In experiments on CdGe2OS6Sr2 (P-421m), the band gap is 3.13 eV (powder, 295 K, diffuse reflectance). At the an optimally tuned hybrid with spin-orbit coupling level, CdGe2OS6Sr2 (#113) (at the r²SCAN equilibrium geometry) shows a calculated band gap of 4.50 eV.

As measured, CdGeP2 (I-42d) has a band gap of 1.72 eV (chalcopyrite, 300 K, direct, undoped). At the PBE+D3 level, chalcopyrite CdGeP2 (I-42d) shows a calculated band gap of 0.86 eV.

In experiments on NiP2 (C2/c), the band gap is 0.5 eV (monoclinic, polycrystal, thermal gap, extrapolated to 0 K, resistivity versus temperature). At the HSE06+D3 level, monoclinic nickel diphosphide (remark: D3 may have made this false) shows a calculated band gap of 1.02 eV.

As measured, CuFeS2 (I-42d) has a band gap of 0.53 eV. According to revPBE, chalcopyrite copper iron disulfide has a calculated band gap of 0.07 eV.

Experimentally, BiSbSe2Te (tetradymite solid solution, R-3m) has a band gap of 0.3 eV (77 K, scanning tunneling spectroscopy). At the r2SCAN+rVV10, corrected for spin-orbit coupling level, BiSbSe2Te (#160) shows a calculated band gap of 0.00 eV.

At the r2SCAN0 level, scheelite-type potassium metaperiodate shows a calculated band gap of 5.83 eV.

Measurements on CoP2 (P21/c) find a band gap of 0.34 eV (powder, temperature dependence of resistivity). According to LAK, CoP2 (cobalt diphosphide) (#14) has a calculated band gap of 0.50 eV.

When BaF2 (Fm-3m) is measured, the band gap is 10.6 eV. At the DFT-HSE06 level, fluorite-type barium difluoride shows a calculated band gap of 8.74 eV.

According to optB88-vdW, alpha-beryllium dichloride (#72) has a calculated band gap of 6.41 eV.

Experiment gives AlO8Te2V (P21/c) a band gap of 2.9 eV (UV-vis diffuse reflectance). According to HSE06+D3, AlO8Te2V (#14) has a calculated band gap of 4.03 eV.

Experimentally, WTe2 (1T' monolayer, Pmn21) has a band gap of 0.06 eV (monolayer, film, doped, ARPES). At the vdW-DF3-opt2 level, Td-tungsten(IV) telluride shows a calculated band gap of 0.00 eV.

When ZnAs2 (P21/c) is measured, the band gap is 0.9 eV (298 K). At the G0W0@PBE level, monoclinic zinc diarsenide (at the r²SCAN equilibrium geometry) shows a calculated band gap of 0.80 eV.

According to PBE0, ClNa3O4W (#129) has a calculated band gap of 7.02 eV.

In experiments on InPS4 (I-4), the band gap is 3.44 eV. According to SCAN, InPS4 (#82) has a calculated band gap of 2.84 eV.

According to B3LYP, SrCd2Sb2 (P-3m1) has a calculated band gap of 0.70 eV.

At the QSGW with the vertex level, ferroelectric tin hexathiohypodiphosphate (at the r²SCAN equilibrium geometry) shows a calculated band gap of 3.40 eV.